{"compound": "ordered Ca0.5Sr0.5HfO3", "space_group": "Amm2, no. 38", "method": "revPBE", "calculated E_gap [eV]": 4.06}
{"compound": "Ag3Cu2NiSn2", "space_group": "Amm2, no. 38", "system": "(010) in-plane biaxial strain of -1.5%", "method": "DFT-LDA", "calculated E_gap [eV]": 0.00}
{"compound": "LiAsNF", "space_group": "R3m", "method": "HSE06@PBE", "calculated E_gap [eV]": 2.54}
{"compound": "ordered CdS0.5Se0.5", "space_group": "P4/mmm, no. 123", "system": "under an applied pressure of 2 GPa", "method": "PBE+D3", "calculated E_gap [eV]": 0.00}
{"compound": "Na3BrI2", "space_group": "P-3m1, no. 164", "system": "(0001) plane strained biaxially by +3%, remaining dimensions unchanged", "method": "PBE0@PBE", "calculated E_gap [eV]": 4.98}
{"compound": "FePdB2", "space_group": "Amm2, no. 38", "system": "(001) in-plane biaxial strain of +2.4%", "method": "DFT (PBE)", "calculated E_gap [eV]": 0.00}
{"compound": "ordered Ga0.75In0.25N", "space_group": "Cm, no. 8", "method": "PBE0@PBE", "calculated E_gap [eV]": 2.60, "experimental value": "Ga0.75In0.25N (alloy, P63mc): band gap = 2.55 eV (film, 105 nm, 295 K, optical transmission)"}
{"compound": "Li2MnO2F", "space_group": "Cc", "method": "DFT (PBEsol)", "calculated E_gap [eV]": 0.27}
{"compound": "ordered Mg0.5Hg0.5Se", "space_group": "R3m, no. 160", "system": "(10-10) in-plane biaxial strain of -2%", "method": "HSE06@PBE", "calculated E_gap [eV]": 1.08}
{"compound": "ordered YAl0.5Ga0.5N2", "space_group": "Pm, no. 6", "method": "DFT (PBE)", "calculated E_gap [eV]": 1.18}
{"compound": "Pt2GeSi", "space_group": "P21/c", "system": "on the lattice of Ni2GeSi", "method": "r2SCAN meta-GGA", "calculated E_gap [eV]": 0.00}
{"compound": "SnGe3O4", "space_group": "Pm", "method": "rev-vdW-DF2", "calculated E_gap [eV]": 1.01}
{"compound": "ordered Hf0.5Zr0.5O2", "space_group": "P-4m2, no. 115", "system": "(001) in-plane biaxial strain of +1.5%", "method": "DFT (PBE)", "calculated E_gap [eV]": 3.97}
{"compound": "Sr2TiSnO6", "space_group": "Fm-3m", "system": "+1% biaxial strain in the (110) plane", "method": "DFT (PBE)", "calculated E_gap [eV]": 2.99}
{"compound": "BaSnO3", "space_group": "Imma", "system": "-0.8% uniaxial strain along [001]", "method": "HSE06@PBE", "calculated E_gap [eV]": 2.60, "experimental value": "unstrained BaSnO3 (cubic perovskite, Pm-3m): band gap = 2.95 eV (single crystal, optical transmission)"}
{"compound": "PtS", "space_group": "P4_2/mmc, no. 131", "system": "(100) in-plane biaxial strain of -3%", "method": "DFT (PBEsol)", "calculated E_gap [eV]": 0.42, "experimental value": "unstrained PtS (P42/mmc): band gap = 0.64 eV (thermal gap)"}
{"compound": "LiVO2", "space_group": "I4_1/amd, no. 141", "system": "under uniaxial strain of +2.4% in the [110] direction", "method": "DFT-LDA", "calculated E_gap [eV]": 0.00}
{"compound": "PbGeO2", "system": "sheet", "method": "HSE06 hybrid DFT", "calculated E_gap [eV]": 3.25}
{"compound": "Pb2SnSe3", "space_group": "I4/mmm, no. 139", "method": "DFT (PBE)", "calculated E_gap [eV]": 0.00, "experimental value": "Pb2SnSe3 (alloy, Fm-3m): band gap = 0.1 eV (film, doped, 2 K, infrared Landau-level magneto-spectroscopy)"}
{"compound": "NaLaTi2O6", "space_group": "Amm2, no. 38", "system": "(010) in-plane biaxial strain of -1.2%", "method": "DFT (PBEsol)", "calculated E_gap [eV]": 1.91}
{"compound": "ordered WS1.5Se0.5", "system": "isolated sheet", "method": "DFT (PBE)", "calculated E_gap [eV]": 1.74}
{"compound": "Ga2Al4AsPSb4", "space_group": "P3m1, no. 156", "system": "(0001) in-plane biaxial strain of -2.4%", "method": "PBEsol+D3(BJ)", "remark": "doubtful: the gap is so narrow that the bands may be crossed or inverted", "calculated E_gap [eV]": 0.05}
{"compound": "MgZn3GeO6", "space_group": "R3m, no. 160", "method": "RPBE", "calculated E_gap [eV]": 0.32}
{"compound": "CsHgAs3O6", "space_group": "R3", "method": "DFT (PBEsol)", "calculated E_gap [eV]": 1.47}